## O8 Sc1 Ta2 Y1 (space group P2), -0.8% [010] uniaxial strain
MACE-MPA-0 (machine-learned potential) results
cell volume per atom: 12.5 Å³ per atom

## Al1 Cu1 O2 (space group Pna2_1)
WC results
electron effective mass: 0.55 m0

## La1 O3 Sc1 (space group C2/m), under an applied pressure of 6 GPa
DFT-LDA results
remark: doubtful
electron effective mass: 1.32 m0

## Ni2IrCuAl2 (space group P-4m2)
DFT (PBEsol) results
ρ: 7.939 g cm⁻³
mean nearest-neighbour (NN) spacing: 2.430 Å
unit cell dimension a: 4.145 Å
unit cell dimension c: 5.201 Å
Ir-site bond length averaged over the 10 nearest neighbours: 2.495 Å

## CoPt2Ni (space group Pmmm), -1.5% biaxial strain in the (001) plane
SevenNet-l3i5 (machine-learned potential) results
cell volume per atom: 13.2 Å³ per atom

## Cd1 Hg1 Te4 Zn2 (space group Cm), +3% strain along the [010] axis, no transverse cell relaxation
Stillinger-Weber (force field) results
strain energy Es: 6.706 meV per atom
longitudinal stress in uniaxial tension (+) or compression (−): 2.280 GPa

## Cu1 Hf5 Sn3 (space group P6_3/mcm), under an applied pressure of 4 GPa
DFT (PBEsol) results
density of states N(E) averaged over approximately EF ± 0.4 eV: 0.683 states/eV per atom

## As2 K2 S6 Sn1 (space group P-3), same cell size and shape as Tl2As2SnS6
r2SCAN meta-GGA results
calculated Eg^dir: 1.605 eV

## A7 Sb
r2SCAN meta-GGA results
remark: without LO-TO splitting
highest phonon wavenumber at q = 0 (without LO–TO splitting): 157 cm^-1
lab value: highest zone-centre phonon = 150.8 cm⁻¹ (single crystal, 290 K, femtosecond pump-probe reflectivity)

## In1 N6 Sc5 (space group C2/m)
DFT (PBE) results
calculated bandgap energy: 0.54 eV

## Ca2 Nb2 O12 Sr1 Zr2 (space group R-3m)
LAK results
remark: doubtful: it includes the strain energy of another functional's geometry
heat of formation: -3.25 eV per atom

## rock salt GaN
HSEsol results
calculated bandgap energy: 1.53 eV
lab value: GaN (2H, P63mc): band gap = 3.4 eV